Computed values

## Hf2 N3 Na1 in P-3m1, No. 164
DFT-PBEsol results
mean atomic volume: 13 Å³/atom

## Al3 In4 N6 Sb1 in R3m, No. 160
DFT-PBEsol results
mean atomic volume: 15 Å³/atom

## Al1 Ga2 N2 P1 in P3m1, No. 156
DFT-PBEsol results
mean atomic volume: 14 Å³/atom

## Ba1 Ca2 Cu2 In2 in R-3m, No. 166
DFT-PBEsol results
mean atomic volume: 28 Å³/atom

## Ga2 O6 Rh1 in Pnnm, No. 58
DFT (r2SCAN) results
mean atomic volume: 11 Å³/atom

## Nb2 Si2 Ta1 in P4/mbm, No. 127, (110) biaxial strain, ε = -0.8%
DFT-PBEsol results
mean atomic volume: 15 Å³/atom

## Li2 Si1 Te4 Zn1 in I-4, No. 82
hybrid DFT (HSE06) results
mean atomic volume: 29 Å³/atom

## FeB-type TiB, (010) biaxial strain, ε = +2.4%
DFT (r2SCAN) results
mean atomic volume: 11 Å³/atom
observed: unstrained TiB (Pnma): volume = 10.67 Å³/atom (diffraction)

## Ge1 P2 Pb1 in I-42d, No. 122
MS1 results
mean atomic volume: 24 Å³/atom

## Ga3 Y2 in Cmcm, No. 63
DFT (r2SCAN) results
mean atomic volume: 22 Å³/atom

## Au1 In1 Ni2 Sn4 in P-3m1, No. 164
hybrid DFT (HSE06) results
mean atomic volume: 21 Å³/atom

## Ag8 Au1 In3 in R3m, No. 160
SG4 results
mean atomic volume: 19 Å³/atom

## Cr1 K1 Li1 O4 in I-4, No. 82, (001) biaxial strain, ε = -1%
DFT (r2SCAN) results
mean atomic volume: 17 Å³/atom
observed: unstrained Cr1 K1 Li1 O4 (Pna21): volume = 15.01 Å³/atom (diffraction)

## Bi4 Cu3 Mg3 in P-43m, No. 215
DFT-PBEsol results
mean atomic volume: 26 Å³/atom

## Au8InSn2 in C2/m, -0.75% biaxial strain in the (001) plane
DFT-PBEsol results
mean atomic volume: 19 Å³/atom

## Nb5Pd in Cmmm
SevenNet-0 (machine-learned potential) results
mean atomic volume: 18 Å³/atom

## Br8 C6 O4 in P-1, No. 2, 3 GPa
SevenNet-l3i5+D3(BJ) (machine-learned potential) results
mean atomic volume: 18 Å³/atom

## Cs2ReF6 in P-3m1, +1.5% biaxial strain in the (0001) plane
CHGNet 0.3.0 (machine-learned potential) results
mean atomic volume: 21 Å³/atom

## Sn1 U1 in R-3m, No. 166, uniaxially strained by +2.4% along [0001]
hybrid DFT (HSE06) results
remark: doubtful: it relaxed to a cell whose proportions differ from the given one's by over 8%
mean atomic volume: 26 Å³/atom

## C7 Si2 Ti2 W3 in R3m, No. 160, 6 GPa
DFT-PBEsol results
mean atomic volume: 12 Å³/atom

## C1 Ge1 Hf1 Nb1 in P-3m1, No. 164
SOGGA results
mean atomic volume: 15 Å³/atom

## Mo3 Ni2 W3 in P4mm, No. 99
hybrid DFT (HSE06) results
mean atomic volume: 14 Å³/atom

## Hf1 S4 Sn1 in C2/m, No. 12
BEEF-vdW results
mean atomic volume: 25 Å³/atom

## Pt5S8Se2 in P-3m1
rev-vdW-DF2 results
mean atomic volume: 19 Å³/atom